Simulation summary

Q: What does r2SCAN meta-GGA give for Mo$_3$B$_4$ (space group #71)?
A: The net magnetization is 0.00 μB/atom.

When InNbO4 (P2/c) is measured, the bulk modulus is 179 GPa (powder, synchrotron X-ray diffraction under pressure).
Q: What does r2SCAN meta-GGA give for InNbO$_4$ (indium niobate) (space group #13)?
A: The bulk modulus B is 182 GPa.

Q: What does r2SCAN+rVV10 give for Si$_9$Se$_2$ (space group #115)?
A: The formation energy is -0.09 eV atom⁻¹.

Task: estimate the PBE0 result for Ba$_{31}$O$_{30}$(OH)Br (space group #107).
Answer: crystallographic density D$_x$ 5.86 g/cm3 and energy relative to competing phases 29 meV/atom

Q: What does r2SCAN meta-GGA give for Ni$_3$Ge$_2$Sb (space group #63)?
A: The formation energy is -0.23 eV atom⁻¹.

Q: What does r2SCAN meta-GGA give for ScTa$_5$O$_{14}$ (space group #5)?
A: The net magnetization is 0.00 μB/atom.

Q: What does r2SCAN, against HSE06's band edges give for Cu at an interstitial site (Cu$_{i}$) in AlSi$_4$C$_4$N (space group #36)?
A: The donor ionization energy ΔE$_D$ from the conduction band edge is 0.33 eV and the depth of the deepest CTL from the closest band edge is 0.33 eV.

Q: What does r2SCAN+rVV10 give for KLiY$_2$Ge$_2$S$_6$ (space group #148)?
A: The modulus of rigidity is 18 GPa and the Young's modulus of elasticity is 45 GPa.

Q: What does r2SCAN meta-GGA give for the (110) facet of Y$_2$(CN$_2$)$_3$ (yttrium carbodiimide) (space group #12)?
A: The surface energy is 0.50 J/m^2.

Q: What does r2SCAN meta-GGA give for Ir$_3$In$_3$Ge$_4$ (space group #229)?
A: The net magnetization is 0.00 μB/atom.

Task: estimate the r2SCAN+U result for ZnMnTeO$_6$ (space group #163).
Answer: modulus of rigidity 67 GPa and Young's modulus of elasticity 174 GPa

Task: estimate the r2SCAN meta-GGA result for the Mg$_4$InGa$_7$Te$_{16}$ (120) surface (space group #81).
Answer: surface energy 0.50 J/m^2